{"compound": "trigonal Sn4Ge7Si", "space_group": "P3m1", "system": "+1.6% biaxial strain in the (0001) plane, other dimensions held", "method": "PBE", "calculated E_gap [eV]": 0.00}
{"compound": "MgZn4S4Se", "space_group": "R3m", "system": "-0.75% uniaxial strain along [1-100]", "method": "PET-MAD-S 1.6 (machine-learned potential)", "atomic volume [A^3/atom]": 20.7}
{"compound": "tetragonal PrFe2GaP", "space_group": "I4mm", "method": "LDA", "remark": "doubtful; 4f levels left out", "calculated E_gap [eV]": 0.00}
{"compound": "tetragonal SrCd2Ag", "space_group": "P4/mmm", "method": "PET-OMat-S (machine-learned potential)", "ΔEf [eV atom⁻¹]": -0.18}
{"compound": "orthorhombic NbIrGe", "space_group": "Pnma", "system": "+0.75% biaxial strain in the (001) plane", "method": "PBE", "lattice parameter a [angstrom]": 6.550, "b [angstrom]": 3.952, "c-axis lattice parameter [angstrom]": 7.416, "D_calc [g/cm³]": 12.38, "mean nearest-neighbour distance [angstrom]": 2.550, "d_min(Ge–first shell) [angstrom]": 2.469, "experimental value": "NbIrGe (Pnma): a = 6.455, b = 3.892, c = 7.411 Å (diffraction, on the paper's own axes)"}
{"compound": "MgNiF4", "space_group": "Cmmm", "method": "PET-OMat-S (machine-learned potential)", "lowest zone-center optical phonon frequency (negative if imaginary) [cm^-1]": 51.53}
{"compound": "tetragonal AgLi2F3", "space_group": "I4/mmm", "method": "PET-MAD-S 1.6 (machine-learned potential)", "remark": "without LO-TO splitting", "maximum zone-center phonon frequency (no LO-TO splitting) [cm^-1]": 473}
{"compound": "trigonal HfSiC2", "space_group": "P3m1", "method": "PET-OMat-S (machine-learned potential)", "bulk modulus K [GPa]": 157}
{"compound": "rhombohedral FeCoNi2", "space_group": "R-3m", "system": "-1% biaxial strain in the (0001) plane", "method": "PBEsol", "atomic volume [A^3/atom]": 10.4}
{"compound": "tetragonal GeSi5N8", "space_group": "I-4", "method": "PBE", "remark": "doubtful", "hole effective mass (harmonic mean over directions) [m0]": 1.341}
{"compound": "monoclinic In2GaAl2P5", "space_group": "Cm", "system": "-2% biaxial strain in the (010) plane", "method": "HSE06@PBE", "calculated E_gap [eV]": 2.16}
{"compound": "orthorhombic GaAl5As6", "space_group": "Pmm2", "system": "-1.5% biaxial strain in the (001) plane", "method": "HSE06@PBE", "calculated Eg^dir [eV]": 2.158}
{"compound": "Bi2S3", "space_group": "R-3m", "method": "GW (G₀W₀@PBE)", "calculated E_gap [eV]": 0.86, "experimental value": "Bi2S3 (Pnma): band gap = 1.3 eV (direct)"}
{"compound": "monoclinic ZrTi3Si4", "space_group": "Pm", "method": "PET-OMAD-S (machine-learned potential)", "remark": "without LO-TO splitting", "maximum zone-center phonon frequency (no LO-TO splitting) [cm^-1]": 443}
{"compound": "PbS", "system": "2D sheet", "method": "vdW-DF2", "calculated Eg^dir [eV]": 1.744}
{"compound": "trigonal GaAlBN3", "space_group": "P3m1", "method": "PET-OMat-S (machine-learned potential)", "remark": "without LO-TO splitting", "maximum zone-center phonon frequency (no LO-TO splitting) [cm^-1]": 1142}
{"compound": "hexagonal Co2Al2O5", "space_group": "P63/mmc", "method": "PBE+U", "calculated lowest unoccupied minus highest occupied band energy on the Brillouin-zone sampling grid (can exceed the band gap, 0 if smaller than 0.1 eV) [eV]": 1.91}
{"compound": "Ge3As4", "space_group": "P63/m", "method": "TPSS", "remark": "doubtful: it includes the strain energy of another functional's geometry", "ΔEf [eV atom⁻¹]": 0.19}
{"compound": "CsCdVF6", "space_group": "Imma", "method": "r²SCAN", "total magnetic moment per atom [μ_B/atom]": 0.00}
{"compound": "cubic Ga4AsP3", "space_group": "P-43m", "method": "PBEsol", "lattice parameter a [angstrom]": 5.493, "D_calc [g/cm³]": 4.477, "mean nearest-neighbour distance [angstrom]": 2.372}
{"compound": "cubic BiSb", "space_group": "Fm-3m", "method": "PBEsol", "atomic volume [A^3/atom]": 31.0}
{"compound": "rhombohedral Au5Bi", "space_group": "R32", "system": "+1.6% uniaxial strain along [1-100]", "method": "LDA", "mean density of states in a window of roughly ±0.2 eV centred on EF [states/eV per atom]": 0.263}
{"compound": "tetragonal Ag2Li3F5", "space_group": "I4/mmm", "system": "at 3 GPa", "method": "LDA", "atomic volume [A^3/atom]": 9.6}
{"compound": "SnSi4C5", "space_group": "P3m1", "method": "MACE-MPA-0 (machine-learned potential)", "remark": "without LO-TO splitting", "maximum zone-center phonon frequency (no LO-TO splitting) [cm^-1]": 829}